When AlPt$_{7}$ (Fm$\bar{3}$m) (+2% uniaxial strain along [111]) is calculated with DFT-PBEsol, the strain-induced change in total energy is 4.266 meV/atom and the uniaxial normal stress (compression negative) is 4.725 GPa. When AlScLu$_{2}$O$_{6}$ (C2/m) (+1.5% uniaxial strain along [010]) is calculated with DFT-r2SCAN, the volume per atom is 11.2 Å3/atom. Experimentally, Sc2Se3 (Fddd) has a band gap of 2.13 eV. When Sc$_{2}$Se$_{3}$ (Immm) is calculated with DFT-r2SCAN, the calculated lowest direct bandgap is 0.811 eV. We ran DFT-PBEsol on In2GaAlAs4 (I-42m, No. 121) (remark: doubtful: the gap is so narrow that the bands may be inverted) and found that its electron band mass is 0.02 m_e. When La6As2P3Te (C2/m) is calculated with DFT-HSE06, the volume per atom is 29.1 Å3/atom. We ran vdW-DF on IrRu (P$\bar{3}$m1) (-3% biaxial strain in the (0001) plane, other dimensions held) (remark: doubtful: the average over energy may be far from the value at the Fermi level itself, and can even change the other way) and found that its near-Fermi-level density of states (DOS, window half-width ≈ 0.2 eV) is 0.928 states/eV per atom. When ordered GeS$_{0.5}$Te$_{0.5}$ (R3m) (+1.5% biaxial strain in the (0001) plane, other dimensions held) is calculated with MACE-MPA-0 (machine-learned potential) (remark: without LO-TO splitting), the ω$_{max}$(Γ) is 203 1/cm. Experimentally, ScB12 (Fm-3m) has a volume of 7.80 Å³/atom (diffraction). When ScB$_{12}$ (Fm$\bar{3}$m) is calculated with r²SCAN-L, the volume per atom is 7.8 Å3/atom. When Sn$_{2}$FeBa$_{3}$O$_{9}$ (P$\bar{3}$m1) is calculated with DFT-PBEsol, the total magnetic moment per atom is 0.27 μB per atom. We ran rMS-RPBEl on BiBa$_{2}$AsO$_{6}$ (Fm$\bar{3}$m) and found that its electron band mass is 0.29 m_e. When C$_{11}$H$_{8}$BrN$_{3}$O (P$\bar{1}$) is calculated with RS-DDH, the calculated lowest direct bandgap is 4.578 eV. We ran WC on TaSc$_{2}$C$_{2}$ (C2/c) (-3% biaxial strain in the (001) plane) and found that its near-Fermi-level density of states (DOS, window half-width ≈ 0.2 eV) is 0.399 states/eV per atom. We ran DFT-PBEsol on TiTa$_{2}$HfO$_{8}$ (P2/m) (at 2.5 GPa) and found that its near-Fermi-level density of states (DOS, window half-width ≈ 0.4 eV) is 0.392 states/eV per atom, its near-E$_{F}$ spin polarization is 38.49 % and its maximum site-projected spin moment is 0.567 Bohr magnetons. When LiAu2F6 (P321) is calculated with DFT-PBEsol, the near-Fermi-level density of states (DOS, window half-width ≈ 0.2 eV) is 0.373 states/eV per atom. When MoTlO4 (Cmmm) is calculated with DFT-PBEsol, the bulk elastic modulus is 135 GPa. We ran DFT-HSE06 on Cu$_{2}$Co$_{3}$ (R$\bar{3}$m) and found that its calculated energy band gap is 0.00 eV. We ran DFT-PBEsol on La2PtGa10 (I4/mmm) and found that its near-Fermi-level density of states (DOS, window half-width ≈ 0.4 eV) is 0.272 states/eV per atom. When PbMoF6 (R-3m) is calculated with MS-B86bl (remark: doubtful: it includes the strain energy of another functional's geometry), the heat of formation is -2.15 eV atom⁻¹. When RuKF$_{6}$ (R$\bar{3}$) is calculated with DFT-r2SCAN, the heat of formation is -2.38 eV atom⁻¹. We ran DFT-PBEsol on InNiPd$_{2}$ (P4/mmm) and found that its volume per atom is 14.7 Å3/atom. We ran LAK on PtAsS (P2$_{1}$3) (on the lattice of PtSbS) and found that its near-Fermi-level density of states (DOS, window half-width ≈ 0.4 eV) is 0.477 states/eV per atom. We ran revTPSS on FeSnSi2 (Cmcm) and found that its calculated energy band gap is 0.00 eV. We ran DFT-PBEsol on MnNaSi$_{2}$O$_{6}$ pyroxene (spins alternating (001) planes) and found that its total magnetic moment per atom is 0.00 μB per atom. We ran DFT-PBEsol on NbWMn2 (Fm-3m) and found that its heat of formation is -0.03 eV atom⁻¹.